Formula  Space group  Theory  Volume [Å³/atom]  experiment
1T-iridium ditelluride  -  r2SCAN+rVV10  24.4  IrTe2 (C2): volume 23.77 Å³/atom (100 K, diffraction)
K₂PdSe₂  Immm  r²SCAN  27.1  -
Lu₃AlO₆  Cmc2₁  r²SCAN  12.3  -
Ga₃SbTe₃  Cm  r2SCAN+rVV10  30.5  -
AgMgGaTe3  Cc  r2SCAN+rVV10  31.2  -
Ni5SiP  P4/mmm  r²SCAN  10.9  -
CaMgTl  Pnma  r2SCAN+rVV10  27.0  -
MgCu₄In  F4̄3m  PBEsol  14.0  -
Hf₃TaAl₂C₂  P3m1  LDA  15.3  -
NaNdS₂  R3̄m  r2SCAN+rVV10  24.0  -
Ag₈In₇IrTe₈Se₈  C2  r2SCAN+rVV10  29.3  -
La₅PdSe₄  I4/mmm  r2SCAN+rVV10  28.1  -
Na₂Mg₂O₃  P2₁/c  r²SCAN  12.8  -
Mo15Os  Pm-3m  r²SCAN  15.5  -
Hg₂₄Zn₇TaSe₃₂  I4̄2m  r2SCAN+rVV10  27.4  -
Zr₁₁Co₄Al₉  Cmmm  r²SCAN  18.0  -
YMnCo₃B  P6/mmm  r²SCAN  12.9  -
yavapaiite-type BaGe(PO₄)₂  -  r2SCAN+rVV10  12.8  volume 12.95 Å³/atom (293 K, diffraction)
Ag₄Sn  I4/m  r²SCAN  18.5  -
scheelite-type lanthanum arsenate  -  r²SCAN  13.3  -
Zr₅GaSn₃  P6₃/mcm  r²SCAN  21.4  volume 21.21 Å³/atom (diffraction)
Mg₃Cd₈Zn₄SnTe₁₆  I4̄  HSEsol  32.8  -
YHfF7  P21  r²SCAN  15.4  -
Lu8Y7ScO24  P-3m1  r2SCAN0  14.3  -